Simulation summary

[r2SCAN] YTiSbO₆ (space group P312, no. 149): crystal density = 5.23 g/cm^3, E_hull (compound itself excluded from the hull) = 20 meV atom⁻¹, cohesive energy Ec = 6.00 eV/atom
[r2SCAN] Fe₇Ge (space group I4/mmm, no. 139): magnetic moment = 2.3 μB/atom
[r2SCAN] MoGe₂ (space group Pnma, no. 62): crystal density = 8.50 g/cm^3, E_hull (compound itself excluded from the hull) = -75 meV atom⁻¹, cohesive energy Ec = 4.61 eV/atom, total density of states (TDOS) at EF = 0.10 per eV per atom [experiment: MoGe2 (β, MoSi2 type, I4/mmm): density = 8.91 g/cm³ (calculated from X-ray cell)]
[r2SCAN] ilmenite-type MgMnO₃: highest magnetic moment on any atom = 2.50 Bohr magnetons, magnetisation μ0M = 0.00 T, E(lowest non-FM order) − E(FM) = -2 meV per magnetic atom [experiment: ordered moment = 2.527 μB (for Mn, 3 K, powder neutron diffraction)]
[r2SCAN+rVV10] Ag4TeS5 (space group I4/m): formation energy from the elements = -0.1 eV/atom
[r2SCAN+U] ilmenite-type NiTiO₃: shear modulus of elasticity = 92 GPa, Young's modulus = 240 GPa
[r2SCAN] Sc₂TiN₃ (space group I4/mmm, no. 139): ρ(300 K) for 8 nm × 8 nm wire (r2SCAN, SOC-corrected where applicable) = 25.5 micro-ohm cm, Drude relaxation time at room temperature = 10.6 fs, ρph(77 K) from Ziman's formula (r2SCAN, with any SOC correction) = 1.50 micro-ohm cm, r2SCAN plasma frequency = 5.00 eV, r2SCAN phonon-limited temperature coefficient of resistivity α at room temperature with any correction for spin-orbit coupling = 0.447 % per K, resistivity along the most resistive direction divided by that along the least resistive (r²SCAN, any spin-orbit correction included) = 1.44
[r2SCAN] La4IrAl (space group F-43m): shear modulus of elasticity = 18 GPa, Young's modulus = 47 GPa
[r2SCAN] LaAu₂Al₃ (100) (space group C2/m, no. 12): surface energy per unit area = 1.2 J/m2
[r2SCAN] MgAl₂GeN₄ (space group I4̄2m, no. 121): maximum directional lattice thermal conductivity at room temperature from the Boltzmann transport equation with r2SCAN = 93.58 W/(m K), κL(isotopically pure)/κL(natural) − 1 (r2SCAN, 300 K) = 13.34 %
[r2SCAN] MnSnSb (space group Fmmm, no. 69): calculated VBM–CBM gap = 0.0 eV
[r2SCAN] ScFeGe (space group P-62m): crystal density = 5.87 g/cm^3, E_hull (compound itself excluded from the hull) = 23 meV atom⁻¹, cohesive energy Ec = 4.76 eV/atom, total density of states (TDOS) at EF = 0.24 per eV per atom
[r2SCAN] Sc₂Zr₃N₄ (space group P3̄m1, no. 164): crystal density = 5.89 g/cm^3, E_hull (compound itself excluded from the hull) = 36 meV atom⁻¹, cohesive energy Ec = 6.77 eV/atom, total density of states (TDOS) at EF = 0.22 per eV per atom
[r2SCAN] Ta₂W₅ (space group R3̄m, no. 166): crystal density = 18.53 g/cm^3, E_hull (compound itself excluded from the hull) = 3 meV atom⁻¹, cohesive energy Ec = 8.07 eV/atom, total density of states (TDOS) at EF = 0.35 per eV per atom
[r2SCAN+rVV10] ZrMoN₂ (space group Pnma, no. 62): average volume per atom = 11 Å³/atom
[r2SCAN+rVV10] Nb8Ru (space group Fmmm), (012) surface: surface energy per unit area = 2.8 J/m2